Crystal  Symmetry  System  Method  Remark  Volume [Å³/atom]  experiment
orthorhombic Al$_6$Co$_2$RhRu$_3$  Cmmm, #65  -  r2SCAN  -  12.6  -
2H-gallium antimonide  -  -  PBEsol  -  29.1  -
tetragonal SrK$_2$H$_2$Cl$_2$  P4/mmm, #123  at 4 GPa  r2SCAN+D3(BJ)  -  23.9  -
monoclinic ordered Sn$_{0.5}$Ge$_{0.25}$Si$_{0.25}$  Pm, #6  -  GFN1-xTB (tight binding)  -  27.8  -
monoclinic ordered PdGe$_{0.5}$Si$_{0.5}$  P2$_1$/m, #11  -  PBEsol  -  15.2  -
tetragonal tungsten mononitride  I4/mmm, #139  -  PET-OMAD-S (machine-learned potential)  -  11.5  WN (P-6m2): volume = 10.23 Å³/atom (diffraction)
Ag3PSe3  R3c  -  PET-OMat-S+D3(BJ) (machine-learned potential)  doubtful: it relaxed to a cell whose proportions differ from the given one's by over 8%  21.8  -
Mn2CrVO6  P21/m  -  PBE+U  -  10.4  -
rhombohedral ordered Ga$_{0.5}$Al$_{0.5}$Sb  R3m, #160  -  LAK  -  30.8  -
monoclinic PbMgGe$_2$N$_4$  Cm, #8  at 10 GPa  PBE+D3  -  13.1  -
trigonal ordered Hf$_{0.5}$Ti$_{0.5}$Cr$_2$  P$\bar{3}$m1, #164  -  PBE  -  14.1  -
trigonal ordered Sn$_{0.125}$Si$_{0.875}$  P3m1, #156  +2.4% [0001] uniaxial strain  SCAN  -  22.0  -
tetragonal PtSi$_4$  P4/nbm, #125  -4.5% [100] uniaxial strain  MACE-MPA-0 (machine-learned potential)  -  15.2  -
rhombohedral bismuth sodium titanate  R3, #146  -  PBEsol  -  11.6  -
rhombohedral ordered Al$_{1.5}$Ga$_{0.5}$O$_3$  R$\bar{3}$, #148  R$\bar{3}$-type order, 50% pairs of dissimilar atoms  PET-MAD-S 1.6 (machine-learned potential)  -  8.8  -
tetragonal BiInRh$_2$La  I4mm, #107  -  PBEsol  -  22.4  -
rhombohedral AlIn$_2$ScO$_6$  R3, #146  -  MACE-MPA-0 (machine-learned potential)  -  11.6  -
rhombohedral aluminum carbide  -  ε$_{biax}$ = +1.5% in the (0001) plane  PET-MAD-S 1.6+D3(BJ) (machine-learned potential)  -  11.7  unstrained Al4C3 (R-3m): volume = 11.42 Å³/atom (diffraction)
CaTi2S4  P2/m  -  GFN1-xTB (tight binding)  doubtful: it relaxed to a cell whose proportions differ from the given one's by over 8%  15.9  -
orthorhombic TiSi$_3$O$_8$  Cmmm, #65  -  PET-MAD-S 1.6 (machine-learned potential)  -  8.4  -
MnP-type FeP  Pnma  -  MACE-MPA-0 (machine-learned potential)  -  10.6  volume = 11.80 Å³/atom (diffraction)
trigonal ordered W$_{0.5}$Mo$_{0.5}$N  P$\bar{3}$m1, #164  ε$_{biax}$ = +2.4% in the (10$\bar{1}$0) plane  PBE  -  10.5  -
PbRuS4  Cmmm  -  PBEsol  -  21.5  -
Mo3Co  Pm-3n  -  PBEsol  -  14.1  -